Calculated properties

formula  symmetry  case  measured  method  remark  result
melilite-type Ba2MgO7Si2  -  CB electrons  -  HSE06+SOC  -  highest power factor over relaxation time (300 K) 2.8 ×10¹⁰ W/(m K² s); highest power factor over relaxation time (600 K) 7.8 ×10¹⁰ W/(m K² s); highest power factor over relaxation time (900 K) 14 ×10¹⁰ W/(m K² s)
KCdCl3 (potassium cadmium chloride)  Pnma  -  refractive index = 1.708 (powder, at 589 nm, middle principal value, grain immersion in white light)  HSE  -  electronic permittivity 2.95; refractive index 1.72; birefringence 0.042; reflectance below the gap 0.070; electronic polarisability 11.8 Å³ per formula unit
intermetallic Sr2Ca6Ir  Fm-3m  -  -  PBEsol+SOC  -  plasma energy 2.3 eV; root mean square Fermi speed 0.30 ×10⁶ m/s; states of both spins at Fermi level 0.90 per eV per atom; electron phonon coupling lambda 0.16; transport electron phonon coupling 0.15; phonon energy below which half of the transport coupling lies 8.3 meV
LaHICl  P63mc  at 300 K  -  r²SCAN+rVV10  -  lattice thermal conductivity (a) 7.9 W/(m K); lattice thermal conductivity (b) 7.9 W/(m K); lattice thermal conductivity (c) 1.1 W/(m K)
Cs2La2CeS6 (cesium lanthanum cerium sulfide)  C2/m  T = 300 K  -  r²SCAN+rVV10  -  lattice thermal conductivity 2.1 W/(m K); isotopically pure lattice thermal conductivity 2.1 W/(m K); lattice thermal conductivity in 100 nm grains 1.7 W/(m K); lattice thermal diffusivity 1.8 mm²/s; isochoric heat capacity 1.15 MJ/(m³ K); heat capacity weighted anharmonic linewidth percent of frequency 1.7
Li3TaO4 (lithium tantalum oxide)  Pmn21  -  -  r²SCAN  signs depend on the cell's orientation  second-harmonic coefficient (d31) -0.85 pm/V; second-harmonic coefficient (d32) -0.83 pm/V; second-harmonic coefficient (d33) 0.35 pm/V
PbMn(SO4)2  P43212  -  -  r²SCAN+U  -  vibrational free energy (50 K) 85 meV/atom; vibrational free energy (100 K) 83 meV/atom; vibrational free energy (200 K) 70 meV/atom; vibrational free energy (298 K) 52 meV/atom; vibrational free energy (600 K) -39 meV/atom; vibrational free energy (1000 K) -210 meV/atom
Cs2ThF6 (cesium thorium fluoride)  Immm  -  -  r²SCAN  -  rms displacement along one axis at 298 K (Cs) 0.139 Å; rms displacement along one axis at 298 K (Th) 0.101 Å; rms displacement along one axis at 298 K (F) 0.148 Å